| Formula | Space group | Case | Functional | Result | lab value |
|---|---|---|---|---|---|
| C5H4N2O3Te2 | P-1 | - | HSE06+D3(BJ) | calculated E_g (direct) 2.750 eV | - |
| AgGa4AlSe8 | P-42m | - | DFT (PBEsol) | hole conductivity effective mass (directional harmonic mean) 0.785 m0; polycrystalline shear modulus in the Voigt-Reuss-Hill approximation 19.94 GPa; VRH Young's modulus 51.12 GPa; c11 63.59 GPa; c12 40.59 GPa | - |
| In7GaN5As3 | P3m1 | - | r2SCAN meta-GGA | crystallographic density D_x 6.307 g/cm^3; average nearest-neighbor distance ⟨d_NN⟩ 2.217 Å; lattice constant a 3.763 Å; unit-cell edge length c 25.09 Å; avg. NN distance at the N site (4 neighbors) 2.220 Å | - |
| CaPdAl6 | P4/mmm | - | WC | average DOS within approximately ±0.2 eV of the Fermi level 0.295 states/eV per atom | - |
| C12H18As2O5 | P1 | at 1.5 GPa | CAM-B3LYP | calculated E_g (direct) 4.955 eV | - |
| Cd2AlNS2 | Cmc2_1 | - | DFT (PBEsol) | volume 18.9 Å³/atom | - |
| BaCa4Te3Se2 | Cm | +2.4% biaxial strain in the (010) plane | r²SCAN+D4 | hole conductivity effective mass (directional harmonic mean) 0.411 m0; strain-induced change in total energy 9.027 meV atom⁻¹; mean in-plane stress (negative in compression) 1.845 GPa | - |
| CoPd | Pmma | at 20 GPa | HSE06 hybrid DFT | calculated bandgap 0.00 eV | Pd0.5Co0.5 (alloy) at ambient pressure: band gap = 0 eV (metallic, no gap) |
| Sb2Te3 | - | sheet | HSE06@PBE | calculated bandgap 1.08 eV | - |
| RhPd4Zn5 | P4/mmm | +3% uniaxial strain along [001], other dimensions held | DFT (PBEsol) | average DOS within approximately ±0.2 eV of the Fermi level 0.331 states/eV per atom; strain-induced change in total energy 8.222 meV atom⁻¹; uniaxial stress (tension positive) 6.214 GPa | - |
| antiperovskite Sc3TlC | - | - | r2SCAN meta-GGA | lattice constant a 4.544 Å; crystallographic density D_x 6.218 g/cm^3; average nearest-neighbor distance ⟨d_NN⟩ 2.460 Å | a = 4.517 Å (cubic antiperovskite) |
| FeCu3 | Cmcm | - | PBEsol+DMFT | calculated bandgap 0.00 eV | - |
| In4N2AsSb | P3m1 | - | MACE-MPA-0 (machine-learned potential) | bulk modulus 58 GPa | - |
| SrIn2SnO6 | R-3 | +1% biaxial strain in (0001), no Poisson relaxation | HSE06 hybrid DFT | m_e* 0.34 m0 | - |
| Bi2SbTe3 | P-3m1 | -4.5% uniaxial deformation along [0001] | r²SCAN+D3(BJ) | lattice constant a 4.439 Å; unit-cell edge length c 23.39 Å; crystallographic density D_x 7.677 g/cm^3; average nearest-neighbor distance ⟨d_NN⟩ 3.074 Å; minimum first-shell coordination distance d_min of Te 3.060 Å; distance from tellurium to the furthest atom in its first coordination sphere 3.247 Å | - |
| aluminum diboride (AlB2) | P6/mmm | +1% uniaxial deformation along [1-100] | r²SCAN+D3(BJ)-ATM | calculated bandgap 0.00 eV | - |
| LuCoGa5 | P4/mmm | +1.6% strain along [110], no Poisson relaxation | r2SCAN meta-GGA | average DOS within approximately ±0.2 eV of the Fermi level 0.263 states/eV per atom; strain-induced change in total energy 2.222 meV atom⁻¹; uniaxial stress (tension positive) 2.671 GPa | - |
| TaFe4Hg | F-43m | - | HISS | average DOS within approximately ±0.2 eV of the Fermi level 0.415 states/eV per atom; spin polarization near E_F -25.48 %; highest spin moment of any atom 3.119 Bohr magnetons | - |
| K3RbCl8F4 | I4/mmm | - | CAM-B3LYP | calculated bandgap 7.34 eV | - |
| Ag5Al3 | C2/m | - | r2SCAN meta-GGA | average DOS within approximately ±0.2 eV of the Fermi level 0.244 states/eV per atom | - |
| CoAl6 | R-3m | moments aligned ferromagnetically | DFT (PBEsol) | lattice constant a 2.810 Å; unit-cell edge length c 45.93 Å; crystallographic density D_x 3.503 g/cm^3; average nearest-neighbor distance ⟨d_NN⟩ 2.644 Å | - |
| GeSi5 | C222 | +3% equibiaxial strain in (001) | PBE0 | calculated bandgap 1.25 eV | - |
| Sr2CdO2I2 | C2/m | - | r2SCAN meta-GGA | bulk modulus 34 GPa | - |
| AuLiS | Cmcm | - | PET-OMAD-S (machine-learned potential) | volume 18.9 Å³/atom | AuLiS (Fddd): volume = 18.69 Å³/atom (153 K, diffraction) |